Simulation summary

## MnCoP (space group Pnma), (010) surface plane, 3.4 Å thick
DFT-PBE results
calculated band gap: 0.00 eV

## Al5P3As2 (space group R3m)
HSE03 results
calculated band gap: 1.81 eV

## NaC (space group I4_1/acd), (110) surface plane, 11.8 Å thick
DFT-PBEsol results
calculated band gap: 3.10 eV

## layered α-LiAlO2, (11-20) surface plane, 7.0 Å thick
PBE0@PBE results
calculated band gap: 5.66 eV

## CoCuAl2 (space group P4/mmm), (110) surface plane, 8.2 Å thick
DFT-r2SCAN results
calculated band gap: 0.00 eV

## MgHgZnTe3 (space group P3m1), (11-20) surface plane, 4.5 Å thick
PBE+D3 results
calculated band gap: 2.06 eV

## MgZnO2 (space group R-3m), (11-20) surface plane, 4.6 Å thick
DFT (LDA) results
calculated band gap: 0.19 eV
experiment: MgZnO2 (alloy, P63mc): band gap 4.5 eV (film)

## Al2In3GaN6 (space group Cm)
LAK results
calculated band gap: 1.86 eV

## Mo4S3Te2Se3 (space group Pm)
GLLB-SC results
calculated band gap: 1.11 eV

## PbSiGe2 (space group Cm), (010) surface plane, 6.3 Å thick
DFT-r2SCAN results
calculated band gap: 0.00 eV

## TeSe (space group P4/mmm), (110) surface plane, 14.3 Å thick
PW91 results
calculated band gap: 0.00 eV
experiment: bulk Se0.5Te0.5 (alloy, P3121): optical gap 0.75 eV (approximate, nominal composition, optical absorption)

## Hg2PI (space group R3m)
PBE+D3(BJ) results
calculated band gap: 0.00 eV